PBEsol gives TaTiGe2 [P4/mmm, no. 123] (remark: without LO-TO splitting) a highest zone-center phonon of 226 cm⁻¹.
PET-OMat-S (machine-learned potential) gives CuRu [Pm-3m, no. 221] (in the unit cell of RuAl) a shear modulus (Hill average) of 52.75 GPa, a Young's modulus (Hill average) of 142.5 GPa, an elastic constant C11 of 171.5 GPa, an elastic constant C12 of 153.0 GPa, an elastic constant C44 of 134.7 GPa and a Poisson's ratio (Hill average) of 0.351.
PBE gives A-type Pr2O3 [P-3m1, no. 164] ((10-10) in-plane biaxial strain of -1%) a volume of 15.2 Å³ per atom. As measured, unstrained Pr2O3 (P321) has a volume of 15.40 Å³/atom (diffraction).
EDIP (force field) predicts that 4H-SiC ((0001) in-plane biaxial strain of -1.2%) has a lowest optical phonon at the zone centre (negative if imaginary) of 206.8 cm⁻¹.